Simulation summary

delafossite PtCoO2
functional: DFT-r2SCAN
volume: 10.3 Å³/atom

hexagonal Ru9Rh (space group P-6m2), +2.4% biaxial strain parallel to (0001)
functional: PET-OMat-S (machine-learned potential)
volume: 14.3 Å³/atom

NiZnInBi (space group P3m1)
functional: DFT-PBEsol
volume: 19.9 Å³/atom

monoclinic Ba2Sb2O5 (space group P2_1/c), +2% biaxial strain parallel to (001)
functional: DFT-r2SCAN
volume: 18.4 Å³/atom

rhombohedral NiAl (space group R-3m), optimized from the CuPt prototype
functional: MEAM (force field)
volume: 12.8 Å³/atom
lab value: NiAl (Pm-3m): volume = 11.96 Å³/atom (diffraction)

orthorhombic VMoGeSi3 (space group Amm2)
functional: DFT-PBE
volume: 13.8 Å³/atom

cubic WMn2Sn (space group Fm-3m), +3.6% biaxial strain parallel to (001)
functional: PET-MAD-S 1.6 (machine-learned potential)
volume: 14.4 Å³/atom
lab value: unstrained WMn2Sn (Fm-3m): volume = 15.75 Å³/atom (diffraction)

MnP-type NiGe, -2% biaxial strain parallel to (010)
functional: DFT-PBE
volume: 13.5 Å³/atom
lab value: unstrained NiGe (Pnma): volume = 13.40 Å³/atom (diffraction)

trigonal PbCd5SeTe5 (space group P3m1)
functional: DFT-PBE
volume: 36.9 Å³/atom

TiTaSi2 (space group Immm), +3% biaxial strain in the (010) plane
functional: MACE-MPA-0 (machine-learned potential)
volume: 15.3 Å³/atom

WZ InP
functional: DFT-PBEsol
volume: 25.3 Å³/atom
lab value: InP (F-43m): volume = 25.27 Å³/atom (diffraction)

orthorhombic ordered Sr3Si0.5Ge0.5O (space group Imm2)
functional: SevenNet-l3i5 (machine-learned potential)
volume: 26.2 Å³/atom

tetragonal LaGeSi (space group I-4m2)
functional: DFT-PBE
volume: 23.1 Å³/atom

hexagonal HfB2
functional: DFT-PBEsol
volume: 9.7 Å³/atom
lab value: volume = 9.90 Å³/atom (diffraction)

orthorhombic ordered Ba0.5Sr0.5HfO3 (space group Cmmm), [100] axis strained uniaxially by +1.5%
functional: DFT-PBEsol
volume: 14.2 Å³/atom

Sr3Ru2S7 (space group C2/m), at 1 GPa
functional: DFT-r2SCAN
volume: 21.4 Å³/atom

tetragonal TiRuIrAl (space group P4mm), at 6 gigapascals
functional: PET-OMat-S+D3(BJ) (machine-learned potential)
volume: 13.4 Å³/atom

WTi2SnS8 (space group C2/m), +2% uniaxial strain along [001]
functional: PET-MAD-S 1.6 (machine-learned potential)
volume: 21.0 Å³/atom

orthorhombic SnSe (space group Pnma), [010] axis strained uniaxially by +2.25%
functional: rev-vdW-DF2
volume: 27.5 Å³/atom
lab value: unstrained SnSe (Fm-3m): volume = 27.27 Å³/atom (diffraction)

Ca3Ag3P2As (space group P-6)
functional: DFT-PBE
volume: 20.7 Å³/atom

monoclinic ordered GeS0.2Te0.8 (space group Cm), +1.2% biaxial strain parallel to (001)
functional: DFT-PBEsol
volume: 25.0 Å³/atom

SnSi2C3 (space group Cmc21)
functional: PET-OMAD-S (machine-learned potential)
volume: 11.9 Å³/atom

trigonal ordered Mg0.5Zn0.5O (space group P3m1), +1.5% biaxial strain parallel to (0001)
functional: rigid-ion Morse (force field)
volume: 11.9 Å³/atom

tetragonal Li4SrSe2I2 (space group P4/mmm), [110] axis strained uniaxially by +1%
functional: PET-OMAD-S (machine-learned potential)
volume: 27.5 Å³/atom

monoclinic CsAuBr2Cl (space group Cm), -1% biaxial strain parallel to (100)
functional: DFT-PBEsol
volume: 31.5 Å³/atom

MoMnZnAl9 (space group P-6m2)
functional: DFT-PBE
volume: 16.1 Å³/atom

orthorhombic WRuIrCo (space group Pmmm)
functional: LAK
volume: 13.7 Å³/atom

trigonal ScYAlN3 (space group P3m1)
functional: DFT-PBE
volume: 11.6 Å³/atom

DyFe6Si6 (space group P6/mmm)
functional: DFT-PBE
volume: 12.7 Å³/atom

tetragonal In4NPAs2 (space group P-42m), at 2 gigapascals
functional: SevenNet-0 (machine-learned potential)
volume: 24.4 Å³/atom

Bi4Ti3O12 (space group C2/m), at 12 GPa
functional: DFT-PBE
volume: 12.0 Å³/atom
lab value: Bi4Ti3O12 (Fmmm) at ambient pressure: volume = 12.97 Å³/atom (diffraction)

rhombohedral Sc2PbHfO6 (space group R-3), at 3 gigapascals
functional: PET-OMAD-S+D3(BJ) (machine-learned potential)
volume: 13.5 Å³/atom